According to hybrid DFT (HSE06), Cd1 In1 Li1 Se3 (Cm) (+1.2% (001) biaxial strain) has a calculated minimum direct band gap of 2.013 eV.

At the hybrid DFT (HSE06) level, rhombohedral potassium niobate (+1% (101̄0) biaxial strain) shows a calculated minimum direct band gap of 4.503 eV.

According to HISS+SOC, ordered In₀.₂₅Al₀.₇₅P₀.₅Sb₀.₂₅As₀.₂₅ (Amm2) (P = 4.5 GPa) has a calculated minimum direct band gap of 0.883 eV.

At the hybrid DFT (HSE06) level, Cd1 Cl1 I1 (P3m1) shows a calculated minimum direct band gap of 3.051 eV.

According to DFT (LDA), anhydrite (calcium sulfate) (Cmcm) (uniaxially strained by +1.6% along [100]) has a calculated minimum direct band gap of 6.561 eV.

According to DFT (PBEsol), CsGeO6I (P312) (on the lattice of RbGeO6I) has a calculated minimum direct band gap of 2.767 eV.

According to HSE06+D3, bismuth sulfochloride (P3m1) has a calculated minimum direct band gap of 2.473 eV. Experimentally, BiSCl (Pnma) has a band gap of 1.9 eV (powder).

According to PBE0, Mg3Sb2 (P-3m1) (+0.5% uniaxial strain along [0001]) has a calculated minimum direct band gap of 2.359 eV.

According to HISS, GaSb3Se4Te2 (R3m) (+1.6% biaxial strain in the (0001) plane, other dimensions held) has a calculated minimum direct band gap of 0.787 eV.

According to hybrid DFT (HSE06), Al1 Ga2 N3 (Imm2) (+1% (001) biaxial strain) has a calculated minimum direct band gap of 3.730 eV. When Al1 Ga2 N3 (alloy, P63mc) is measured, the band gap is 4.09 eV (film, photoluminescence peak).

At the hybrid DFT (HSE06) level, ordered Hf₀.₅Zr₀.₂₅Ti₀.₂₅O₂ (Cmm2) shows a calculated minimum direct band gap of 4.252 eV.

At the DD-RSH-CAM+SOC level, Be2 C3 (Pnnm) shows a calculated minimum direct band gap of 3.311 eV.

According to DD-RSH-CAM, As1 Cs1 Li2 (Pmmn) (at the lattice parameters of CsLi₂Sb) has a calculated minimum direct band gap of 1.335 eV.

According to DFT (LDA), Cd1 Cs1 Na1 Te2 (I4̄m2) has a calculated minimum direct band gap of 1.119 eV.

According to DSH+SOC, ordered TiPtGe₀.₅Si₀.₅ (R3m) (-3% (0001) biaxial strain, out-of-plane dimension fixed) has a calculated minimum direct band gap of 1.972 eV.

According to WC, ordered LiBa₀.₅Ca₀.₅Sb (P3̄m1) has a calculated minimum direct band gap of 0.760 eV.

At the DFT (LDA) level, Cl2 Cs2 I2 Sn1 (I4/mmm) (-0.8% (100) biaxial strain) shows a calculated minimum direct band gap of 1.062 eV. In the lab, unstrained Cl2 Cs2 I2 Sn1 (I4/mmm) shows an optical gap of 2.62 eV.

According to DFT (r2SCAN), RbTlS5 (Cm) has a calculated minimum direct band gap of 1.980 eV.

At the HSEsol level, Nb1 O4 Sb1 (Cmc2₁) (+0.8% (001) biaxial strain) shows a calculated minimum direct band gap of 3.528 eV. Experiment gives unstrained Nb1 O4 Sb1 (Pna21) a band gap of 3.1 eV (powder).

At the revPBE0 level, Mo2SSeTe2 (R3m) (+2.4% biaxial strain in the (0001) plane, other dimensions held) shows a calculated minimum direct band gap of 1.883 eV.

At the TASK level, beta-silicon carbide (+2.25% shear, axes [110] and [001]) shows a calculated minimum direct band gap of 5.382 eV. When unstrained SiC (cubic, F-43m) is measured, the smallest direct gap is 6.0 eV (300 K).

At the PBEsol0 level, GeSe2O6 (P21/c) (+0.5% biaxial strain in the (100) plane) shows a calculated minimum direct band gap of 6.524 eV. Measurements on unstrained GeSe2O6 (P21/c) find a band gap of 5.27 eV (powder, optical diffuse reflectance).

At the SCAN level, F5 K1 Na1 O1 Rb1 Ti1 (Imm2) shows a calculated minimum direct band gap of 4.681 eV.

At the B1WC level, La5 Na1 S8 (I4̄) shows a calculated minimum direct band gap of 2.902 eV.